Calculated properties

HgAgPS<sub>2</sub>O<sub>2</sub> in C2 | evGW0@r²SCAN | calculated band gap 3.10 eV
AgScO<sub>2</sub> in P3m1 | DFT-HSE06 | calculated band gap 3.16 eV; vs measured: AgScO2 (R-3m): optical gap 3.8 eV (powder, diffuse reflectance)